## HfIr5Al4 (P4/mmm), uniaxially strained by +1.5% along [001]
mBEEF results
volume: 13.9 Å³/atom

## B2 plutonium monoselenide
HSE06 hybrid DFT results
computed band gap: 0.00 eV

## Ag2TeS (Cmc21)
DFT (PBEsol) results
lattice constant a: 4.437 Å
lattice constant b: 10.35 Å
lattice constant c: 8.223 Å
density: 6.606 g/cm³
mean distance to the nearest neighbour: 2.524 Å

## MnFe2In3 (P4/mmm)
r2SCAN meta-GGA results
remark: not the ground state; doubtful: it relaxed to a cell whose proportions differ from the given one's by over 8%
formation energy: 0.19 eV/atom

## Fe2PdCo6 (C2/m)
DFT (PBEsol) results
mean distance from the Co site to its 12 nearest neighbours: 2.499 Å

## CaFeAs2O6 (R3)
DFT (PBEsol) results
onset of strong absorption (10 per μm): 1.068 eV
reflectance at 589 nm: 20.69 %
refractive index at 589 nm: 2.380
extinction coefficient at 589 nm: 0.762
refractive index at 193 nm: 1.877
extinction coefficient at 193 nm: 1.071

## aluminium sulfide (I41md), using the Al2Se3 cell parameters
HSE06 hybrid DFT results
computed smallest direct gap: 4.073 eV
shear modulus (Hill average): 20.21 GPa
Young's modulus (Hill average): 46.22 GPa
elastic constant C11: 64.99 GPa
elastic constant C12: 0.67 GPa
elastic constant C13: 4.79 GPa
experimental value: unstrained Al2S3 (α, P61): band gap = 4.1 eV (300 K)

## As2SSe2 (R-3m), uniaxially strained by +2.4% along [11-20]
HSE06+D3 results
computed smallest direct gap: 0.840 eV
hole mass (harmonic mean over directions): 0.382 m_e
energy relative to the unstrained cell: 4.329 meV/atom
uniaxial stress, positive in tension: 2.655 GPa

## Y2ScAlO6 (C2/m)
WC results
mean electron effective mass: 0.92 m_e

## SnTiMoSe6 (P3m1)
r2SCAN+rVV10 results
remark: doubtful
lattice constant c: 18.43 Å

## germanium selenide (Pmma)
r2SCAN+D3(BJ) results
volume: 28.8 Å³/atom
experimental value: GeSe (Pnma): volume = 22.57 Å³/atom (diffraction)

## IrPtCo6Si4 (Pm), -1% (001) biaxial strain
DFT (PBEsol) results
net magnetic moment: 0.18 μB/atom

## Sc3Ni4Zn2 (C2/m)
HISS+SOC results
density of states within about 0.2 eV of the Fermi level: 0.344 states/eV per atom

## Ti2V2SiGe (I4mm)
r2SCAN meta-GGA results
volume: 14.7 Å³/atom

## Mg2Co3Ga (R-3m)
AM05 results
density of states within about 0.2 eV of the Fermi level: 0.944 states/eV per atom
spin polarisation near the Fermi level: -54.98 %
largest spin moment on one atom: 1.310 μB

## Ti3Pd5 (P4/mmm), at 20 gigapascals
rev-vdW-DF2 results
computed band gap: 0.00 eV